{"formula": "MgO2Sn (010)", "sg": "P2_1/m", "case": "7.0 Å thick", "xc": "PBE0@PBE", "VBM depth below vacuum [eV]": 5.69}
{"formula": "C3Hf2Zr (10-10)", "sg": "P-3m1", "case": "11.4 Å thick", "xc": "optB88-vdW", "N(E) within ~0.2 eV of EF [states/eV per atom]": 0.509}
{"formula": "orthorhombic germanium monosulfide", "case": "2D form, 2-layer", "expt.": "GeS (Pnma): electron affinity 4.11 eV (photoemission ionisation energy minus band gap)", "xc": "LDA", "electron affinity χ [eV]": 3.72}
{"formula": "ordered Hf1.5Zr1.5AlN", "sg": "Amm2", "case": "neutral point defect Al_Hf (14-fold site), 30-atom supercell, referenced to the pure elements", "xc": "PBEsol", "E_f [eV]": 1.60}
{"formula": "wurtzite indium phosphide (10-10)", "case": "7.3 Å thick", "expt.": "InP (F-43m): surface energy 0.86 J/m² (single crystal, (110) face, indentation bend fracture)", "xc": "revPBE+D3(BJ)", "remark": "doubtful: it includes the strain energy of another functional's geometry", "γ_surf [J m⁻²]": 0.80}
{"formula": "GeSi4Sn (010)", "sg": "Imm2", "case": "6.1 Å layer with hydrogen surface passivation", "xc": "LDA", "remark": "doubtful: it includes the strain energy of another functional's geometry", "surface energy referenced to the bulk and molecular H2 [J m⁻²]": 0.160}
{"formula": "Hf2S4Se2Zr", "sg": "C2/m", "case": "2D form, 1L", "xc": "PBE+D3(BJ)", "VBM depth below vacuum [eV]": 5.93}
{"formula": "SSeW", "sg": "P3m1", "case": "point defect Cl_Se (site 2 of 4), 1 out of 12", "xc": "r2SCAN+D3(BJ)", "remark": "doubtful: it includes the strain energy of another functional's geometry", "ΔE_sub [eV]": 1.03}
{"formula": "ordered W0.5Mo0.5Se2", "sg": "Pmmn", "case": "2D form, 1L", "xc": "PBE+D3(BJ)", "VBM depth below vacuum [eV]": 5.17}
{"formula": "theta-TaN", "sg": "P-6m2", "case": "(11-20) surface, 8.8 Å film", "xc": "WC", "remark": "doubtful: it includes the strain energy of another functional's geometry", "γ_surf [J m⁻²]": 3.64}
{"formula": "P-gold(I) bromide", "case": "2D form, 1L", "xc": "PBE0@PBE", "VBM depth below vacuum [eV]": 6.25}
{"formula": "gold (Au)", "sg": "Im-3m", "expt.": "Au (Fm-3m): band gap 0 eV (a metal, no gap)", "xc": "PBE+D3", "calculated bandgap [eV]": 0.00}
{"formula": "cesium tetrachlorozincate (Cs2ZnCl4)", "sg": "P2_1/m", "xc": "PBEsol", "me* [m₀]": 0.43}
{"formula": "L10 NiFe", "sg": "P4/mmm", "case": "(110) surface, 5.2 Å film", "xc": "r²SCAN", "remark": "doubtful: the k-mesh, or the interpolation on it, may be too coarse", "magnetic moment [μ_B/atom]": 1.87}
{"formula": "Al2As4Ga4PSb", "sg": "C2", "xc": "LDA", "formation enthalpy [eV/atom]": -0.35}
{"formula": "chalcopyrite silver indium sulfide", "expt.": "band gap 1.87 eV (chalcopyrite, direct)", "xc": "HSE06@PBE", "calculated bandgap [eV]": 1.32}